DFT results

DD-RSH-CAM run on AlN in F-43m finished: calculated minimum direct band gap = 6.294 eV [experimental value: AlN (F-43m): smallest direct gap 5.93 eV (film, spectroscopic ellipsometry)]
GGA-PBEsol run on LiAlSn2O6 in R3 finished: bulk elastic modulus = 141 GPa
GGA-PBEsol run on HgSe in R3m finished: lowest zone-center optical phonon frequency (negative if imaginary) = 15.68 cm-1
GGA-PBEsol run on Cu2Sc3Zn in P4/mmm, -0.5% strain applied along the [110] axis finished: lowest zone-center optical phonon frequency (negative if imaginary) = 102.9 cm-1
WC run on CrNbO6Sr2 in C2/m (remark: not the ground state; doubtful: it includes the strain energy of another functional's geometry) finished: E_form = -2.95 eV atom⁻¹
r2SCAN+rVV10 run on MgS6SeZn6 in R3m finished: E_form = -1.08 eV atom⁻¹
LDA run on In5PSb4 in R3m, (0001)-plane biaxial strain: -1.5% finished: calculated VBM–CBM gap = 0.00 eV
GGA-PBEsol run on In2B4As3Sb3 in P3m1 finished: lowest zone-center optical phonon frequency (negative if imaginary) = 27.03 cm-1
GGA-PBEsol run on CaK2STe2Zn in Cm finished: lowest zone-center optical phonon frequency (negative if imaginary) = 60.08 cm-1, mean electronic dielectric constant ε_∞ = 4.936, zero-frequency electronic refractive index (directional average) = 2.222
PBEsol+DMFT run on C2CrMoVW in P4mm finished: calculated VBM–CBM gap = 0.00 eV
GGA-PBEsol run on InTe (indium monotelluride) in Fm-3m, (111)-plane biaxial strain: +2.4% finished: volume = 29.8 Å^3/atom [experimental value: unstrained InTe (Fm-3m): volume 29.22 Å³/atom (diffraction)]
LDA run on HfMoO6W in P312 finished: calculated VBM–CBM gap = 0.00 eV
GGA-PBEsol run on Hf3TiRh2 in P4/mmm finished: E_form = -0.57 eV atom⁻¹
GGA-PBEsol run on Pb3MgSe4 in P4/mmm finished: elastic stiffness constant C44 = 17.03 GPa, Poisson's ratio (Hill) = 0.270, longitudinal sound velocity v_l (polycrystalline) = 3.535 km s⁻¹, shear sound speed (polycrystalline) = 1.984 km s⁻¹, Debye temperature Θ_D from the average sound velocity = 219.8 K
PET-OMAD-S (machine-learned potential) run on Ta2TiW in Immm finished: volume = 16.8 Å^3/atom
SevenNet-l3i5 (machine-learned potential) run on Cu4GeHg2S8Si in Pm (remark: without LO-TO splitting) finished: highest Γ-point phonon frequency = 467 cm-1
HISS run on CdIn3Mg2Sc6 in C2/m, (100) plane strained biaxially by +2.4%, remaining dimensions unchanged finished: calculated VBM–CBM gap = 0.00 eV
HSE06+D3(BJ) run on Al2Se5 in C2/m, -3% strain along [010], no Poisson relaxation (remark: without LO-TO splitting) finished: highest Γ-point phonon frequency = 476 cm-1
r²SCAN run on MgLa2 in P4/mmm finished: volume = 33.6 Å^3/atom
PET-MAD-S 1.6 (machine-learned potential) run on Cd4MgTe5 in R3m finished: lowest zone-center optical phonon frequency (negative if imaginary) = 16.92 cm-1
r²SCAN run on Cu2AuSbSe4 in I-42m (remark: doubtful: two programs disagree under PBEsol) finished: lattice constant c = 11.38 angstrom
OFR2 run on Cu2InTa in Fm-3m finished: near-Fermi-level density of states (DOS, window half-width ≈ 0.2 eV) = 0.463 states/eV per atom, ⟨v_F⟩ = 3.794 10⁵ m/s
r2SCAN+D3(BJ)-ATM run on Sc5TiW2Zn4 in I4mm finished: E_form = -0.13 eV atom⁻¹
HISS run on AuK4RbSb2 in R-3m finished: calculated VBM–CBM gap = 1.71 eV